Crystal & Space group & Case & Theory & Remark & Result & lab value \\
\hline
CrPt3 & I4/mmm & spins 90° spiral & AM05 & - & magnetic moment 0.00 μB per atom & Cr0.25Pt0.75 (Pm-3m): saturation moment per atom 0.63 μB (spontaneous magnetization) \\
SiSn & I$\bar{4}$m2, #119 & - & revTPSS & - & density of states within about 0.2 eV of the Fermi level 0.408 states/eV per atom; mean Fermi velocity 12.32 10⁵ m/s & - \\
Cd$_3$SbBr$_3$ & Pm$\bar{3}$m, #221 & -3.6% isotropic strain within the (111) plane & PET-MAD-S 1.6 (machine-learned potential) & - & energy relative to the unstrained cell 14.18 meV/atom; mean in-plane stress, positive in tension -2.305 GPa & - \\
chalcopyrite-type CuPN$_2$ & - & -0.8% isotropic strain within the (100) plane & DFT (r2SCAN) & - & electron effective mass 0.40 electron masses & - \\
Sn4GeSiC2 & Pm & at 8 GPa & DFT (r2SCAN) & - & volume 20.2 Å³ per atom & - \\
Cu$_2$CdSiS$_2$Se$_2$ & Fmm2, #42 & - & DFT-LDA & - & electron effective mass 0.12 electron masses & - \\
LaBiO$_4$ & C2/c, #15 & ε_[010] = +0.5%, uniaxial & hybrid DFT (HSE06) & - & calculated smallest direct gap 2.663 eV; energy relative to the unstrained cell 0.044 meV/atom; uniaxial stress, positive in tension 0.538 GPa & - \\
Si$_3$CoPt$_4$ & C2/m, #12 & - & PET-OMat-S (machine-learned potential) & without LO-TO splitting & highest zone-center phonon 449 cm⁻¹ & - \\